Si4Ge3C in No. 215, ε_biax = +3% in the (001) plane by revPBE → mean atomic volume 19.6 A^3/atom
rocksalt titanium carbide in No. 225 by PET-OMAD-S (machine-learned potential) → mean atomic volume 9.9 A^3/atom; vs expt.: volume 10.13 Å³/atom (diffraction)
gamma-silicon nitride by GFN1-xTB (tight binding) → mean atomic volume 9.0 A^3/atom; vs expt.: Si3N4 (P63/m): volume 10.42 Å³/atom (diffraction)
cubic copper nitride, -3.6% strain applied along the [001] axis by AM05 → mean atomic volume 13.3 A^3/atom; vs expt.: unstrained Cu3N (Pm-3m): volume 13.87 Å³/atom (diffraction)
ordered Sc0.25Al0.75N in No. 8 by LDA → mean atomic volume 11.0 A^3/atom
CrMoO6 in No. 123, at 7.5 GPa by PET-OMat-S (machine-learned potential) → mean atomic volume 12.8 A^3/atom
MgTiO3 in P4mm, at 10 GPa by LDA → mean atomic volume 10.7 A^3/atom; vs expt.: MgTiO3 (R-3) at ambient pressure: volume 10.25 Å³/atom (diffraction)
VTaNbO6 in No. 12 by SevenNet-0 (machine-learned potential) → mean atomic volume 12.1 A^3/atom
Zr6CN3 in No. 146, +1.5% strain applied along the [0001] axis by PET-MAD-S 1.6 (machine-learned potential) → mean atomic volume 14.8 A^3/atom
ordered CdSe0.5S0.5 in No. 31 by revPBE → mean atomic volume 28.3 A^3/atom
CdS in P3221 by LDA → mean atomic volume 20.0 A^3/atom; vs expt.: CdS (F-43m): volume 24.81 Å³/atom (diffraction)
Ga3V3N8 in No. 6 by PBEsol → mean atomic volume 12.4 A^3/atom
HfZrTiN3 in P3m1, -2.4% biaxial strain in the (0001) plane by r2SCAN → mean atomic volume 10.8 A^3/atom
Ti2PdCoSi4 in No. 6, at 3 GPa by CHGNet 0.3.0 (machine-learned potential) → mean atomic volume 13.6 A^3/atom
AgMg2GaSe4 in No. 31, ε_biax = +2.4% in the (010) plane by CHGNet 0.3.0 (machine-learned potential) → mean atomic volume 26.7 A^3/atom
SnSi2CGe2 in No. 44 by PET-OMAD-S (machine-learned potential) → mean atomic volume 18.9 A^3/atom
cubic germanium selenide by LDA → mean atomic volume 21.8 A^3/atom; vs expt.: GeSe (Pnma): volume 22.91 Å³/atom (diffraction)
WVO4 in No. 119, initial structure: F222 by PBE → mean atomic volume 12.2 A^3/atom
Ru5Mo in No. 164 by PBEsol → mean atomic volume 13.7 A^3/atom
Al8NAs4Sb3 in No. 156 by LDA → mean atomic volume 22.8 A^3/atom
NaI in Fm-3m by SCAN → mean atomic volume 33.3 A^3/atom; vs expt.: volume 33.90 Å³/atom (diffraction)
BaSrDyTaO6 in F-43m by SevenNet-l3i5 (machine-learned potential) → mean atomic volume 15.2 A^3/atom
CaYScO4 in No. 107 by PBE → mean atomic volume 13.6 A^3/atom
Cr3MnGaIn in P4mm by PBEsol → mean atomic volume 12.9 A^3/atom